Calculated properties

HSE06+D3 run on LuBiO4 in P21/c, monoclinic finished: calculated least direct gap = 2.47 eV, calculated band gap with spin-orbit coupling = 2.46 eV, density = 9.79 g/cm³, energy above competing phases = 7 meV/atom
hybrid DFT (HSE06) run on La2GaIrO6 in P21/c finished: calculated least direct gap = 3.15 eV, calculated band gap with spin-orbit coupling = 2.99 eV
r²SCAN+D4 run on GeSeS in C2/c finished: calculated least direct gap = 2.27 eV
hybrid DFT (HSE06) run on Li11CuMo6O24 in P1, triclinic finished: calculated least direct gap = 4.24 eV, calculated band gap with spin-orbit coupling = 4.21 eV, density = 3.14 g/cm³, energy above competing phases = 35 meV/atom
hybrid DFT (HSE06) run on triclinic niobium trisulphide finished: calculated least direct gap = 1.40 eV, calculated band gap with spin-orbit coupling = 1.09 eV [measured: band gap 1.0 eV (photoconduction edge); NbS3 (type II, P21/m): band gap 0.38 eV (Peierls (CDW) gap 2Δ, below the Peierls transition, resistivity)]
hybrid DFT (HSE06) run on K6O(SO4)2 in Fm-3m, cubic finished: calculated least direct gap = 3.78 eV, density = 2.32 g/cm³, energy above competing phases = -2 meV/atom
hybrid DFT (HSE06) run on MgBe10C4N2 in P-4m2, tetragonal finished: calculated least direct gap = 2.43 eV
hybrid DFT (HSE06) run on SbS2 in C2/m finished: calculated least direct gap = 2.08 eV